{"compound": "YGaN₂", "space_group": "P3m1, #156", "method": "DFT-PBE", "remark": "doubtful: it includes the strain energy of another functional's geometry", "enthalpy of formation [eV atom⁻¹]": -0.9}
{"compound": "ZrBrCl", "space_group": "P4/nmm", "system": "on the lattice of TiBrCl", "method": "DFT (LDA)", "near-Fermi-level density of states (DOS, window half-width ≈ 0.2 eV) [states/eV per atom]": 1.183}
{"compound": "Nb4O5S5", "space_group": "P-1", "method": "SevenNet-0 (machine-learned potential)", "enthalpy of formation [eV atom⁻¹]": -1.5}
{"compound": "MgCd₂S₂Se", "space_group": "P3m1, #156", "method": "SevenNet-l3i5 (machine-learned potential)", "enthalpy of formation [eV atom⁻¹]": -0.9}
{"compound": "BaSb2", "space_group": "C2/m", "method": "PBE+D3", "remark": "doubtful: it includes the strain energy of another functional's geometry", "ΔE (vs. P21/m phase) [meV/atom]": 79.86}
{"compound": "Cs₃MgCo₂F₉", "space_group": "P6₃/mmc, #194", "method": "PBE+U", "largest local magnetic moment (spin contribution) [Bohr magnetons]": 2.790}
{"compound": "alpha-sodium hydroxide", "space_group": "Cmcm, #63", "system": "-1% uniaxial strain along [100]", "method": "revPBE+D3(BJ)", "calculated bandgap energy [eV]": 3.0}
{"compound": "CdZn₅STe₅", "space_group": "P3m1, #156", "method": "DFT-PBE", "CBM effective mass [m_0]": 0.12}
{"compound": "cadmium (Cd)", "space_group": "I4/mmm, #139", "measured": "Cd (P63/mmc): shear modulus = 25 GPa (0 K), Poisson's ratio = 0.3 (polycrystal, 295 K); Cd (hexagonal, P63/mmc): Young's modulus = 55.2 GPa", "method": "optB88-vdW", "near-Fermi-level density of states (DOS, window half-width ≈ 0.2 eV) [states/eV per atom]": 0.320, "average v_F [10⁵ m/s]": 13.93, "modulus of rigidity (Hill average) [GPa]": 9.32, "isotropic Young's modulus in the Voigt–Reuss–Hill (VRH) scheme [GPa]": 25.95, "isotropic Poisson ratio (VRH)": 0.393}
{"compound": "chalcopyrite magnesium silicon nitride", "system": "-3.6% biaxial strain in the (001) plane", "method": "CHGNet 0.3.0 (machine-learned potential)", "volume [Å³/atom]": 11}
{"compound": "Ba2TiSnO6", "space_group": "P4/mmm", "system": "-1.6% biaxial strain in the (100) plane", "method": "DFT-PBE", "strain energy [meV/atom]": 6.809, "mean in-plane stress (negative in compression) [GPa]": -5.135}
{"compound": "TiRuIr₂O₈", "space_group": "Cmm2, #35", "system": "-1.6% uniaxial strain along [010]", "method": "DFT-PBEsol", "near-Fermi-level density of states (DOS, window half-width ≈ 0.4 eV) [states/eV per atom]": 0.481}